PBEsol gives Mo4AlC3 (space group P63/mmc) (-1.5% uniaxial strain along [11-20]) a volume of 12 Å³/atom.
In the lab, Ta2O5 (Pmmm) shows a volume of 12.73 Å³/atom (diffraction). LDA gives Ta2O5 (space group Cmmm) a volume of 13 Å³/atom.
PBE gives Ga2BAs3 (space group P3m1) a volume of 21 Å³/atom.
In the lab, unstrained Al2O3 (C2/m) shows a volume of 9.37 Å³/atom (diffraction). PBE predicts that theta-Al2O3 (space group C2/m) (+1% biaxial strain in the (001) plane) has a volume of 10 Å³/atom.
PBEsol gives trigonal BaZn2F6 (barium zinc fluoride) (space group P-3m1, #164) a volume of 14 Å³/atom.
Experiment gives unstrained CuInSe2 (I-42d) a volume of 24.29 Å³/atom (diffraction). PET-OMat-S (machine-learned potential) predicts that rhombohedral copper indium selenide (CuInSe2) (space group R3m, #160) (+1% uniaxial deformation along [11-20]) has a volume of 25 Å³/atom.
When CuCl (F-43m) is measured, the volume is 19.90 Å³/atom (diffraction). PBEsol+D3(BJ) predicts that zincblende cuprous chloride (sphalerite-type input structure) has a volume of 18 Å³/atom.
PBEsol predicts that CdB2HfO6 (space group R-3) (+1.6% biaxial strain in the (0001) plane) has a volume of 11 Å³/atom.
When BaCl2 (Pnma) is measured, the volume is 29.24 Å³/atom (diffraction). PET-OMAD-S+D3(BJ) (machine-learned potential) predicts that orthorhombic barium dichloride has a volume of 27 Å³/atom.
When ScAs (Fm-3m) is measured, the volume is 20.39 Å³/atom (diffraction). PBEsol gives rocksalt scandium monoarsenide (space group Fm-3m, #225) a volume of 20 Å³/atom.
PET-MAD-S 1.6+D3(BJ) (machine-learned potential) gives NaLiTaNbO6 (space group R3) (+1.2% biaxial strain in the (0001) plane) a volume of 11 Å³/atom.
r²SCAN+rVV10 gives orthorhombic In3GaPSb3 (space group Pmm2, #25) (+3.6% uniaxial deformation along [001]) a volume of 31 Å³/atom.
MACE-MPA-0 (machine-learned potential) gives rhombohedral In7P5As2 (space group R3m, #160) (-1.2% uniaxial deformation along [0001]) a volume of 27 Å³/atom.
PBEsol gives orthorhombic RbNbSe3 (rubidium niobium selenide) (space group Amm2, #38) a volume of 27 Å³/atom.
SevenNet-l3i5+D3(BJ) (machine-learned potential) predicts that LaLuO3 (space group R-3c) has a volume of 15 Å³/atom.
SevenNet-0 (machine-learned potential) predicts that Sn2Si (space group Imm2) (at 4 GPa) has a volume of 28 Å³/atom.
rVV10 predicts that rhombohedral Sc2AlN3 (scandium aluminum nitride) (space group R3, #146) has a volume of 13 Å³/atom.
As measured, ZrC (Fm-3m) has a volume of 12.98 Å³/atom (298 K, diffraction). RPBE gives rock-salt ZrC (space group Fm-3m) a volume of 13 Å³/atom.
PBE predicts that monoclinic intermetallic PtNi2 (space group C2/m, #12) has a volume of 13 Å³/atom.
As measured, LiNbO3 (R3c) at ambient pressure has a volume of 10.61 Å³/atom (293 K, diffraction). SevenNet-0+D3(BJ) (machine-learned potential) gives rhombohedral LN (space group R3c, #161) (1.5 GPa) a volume of 11 Å³/atom.
PBE+D3 predicts that orthorhombic Sn2Ge5Si (space group Aem2, #39) has a volume of 26 Å³/atom.
PBEsol predicts that SnC3O8 (space group C2/m) has a volume of 9 Å³/atom.
PBEsol gives orthorhombic ZnCdSeTe (space group Pmm2, #25) a volume of 28 Å³/atom.
Experimentally, SiC (R3m) has a volume of 10.36 Å³/atom (diffraction). AM05 predicts that monoclinic carborundum (SiC) (space group Cm, #8) has a volume of 10 Å³/atom.
PBEsol gives tetragonal Mn3Co6Ga2Si (manganese cobalt gallium silicide) (space group I4/mmm, #139) (under biaxial strain of +0.5% in the (001) plane) a volume of 11 Å³/atom.
PBE gives orthorhombic sodium lanthanum titanate (NaLaTi2O6) (space group Cmmm, #65) a volume of 12 Å³/atom.
When unstrained SrSb2O6 (P-31m) is measured, the volume is 14.35 Å³/atom (294 K, diffraction). PBEsol predicts that PbSb2O6-type strontium metaantimonate (-3% uniaxial deformation along [0001]) has a volume of 14 Å³/atom.
MACE-MPA-0 (machine-learned potential) predicts that Ba2SrWO6 (space group R-3) has a volume of 17 Å³/atom.
In experiments on MnTe (P63/mmc), the volume is 25.70 Å³/atom (300 K, diffraction). PET-OMat-S (machine-learned potential) predicts that α-manganese(II) telluride (space group P63/mmc, #194) (remark: doubtful: it relaxed to a cell whose proportions differ from the given one's by over 8%) has a volume of 23 Å³/atom.
Experimentally, unstrained K3Au3Sb2 (R-3m) has a volume of 29.83 Å³/atom (diffraction). PBE gives rhombohedral K3Au3Sb2 (potassium gold antimonide) (space group R-3m, #166) (-1.5% uniaxial deformation along [0001]) a volume of 32 Å³/atom.
Experimentally, AgInTe2 (I-42d) has a volume of 33.02 Å³/atom (diffraction). r2SCAN predicts that tetragonal silver indium ditelluride (AgInTe2) (space group P4/mmm, #123) has a volume of 27 Å³/atom.
Measurements on unstrained V5B2Si (I4/mcm) find a volume of 11.38 Å³/atom (diffraction). PET-OMat-S (machine-learned potential) gives V5B2Si T2 phase (under biaxial strain of -2% in the (001) plane) a volume of 11 Å³/atom.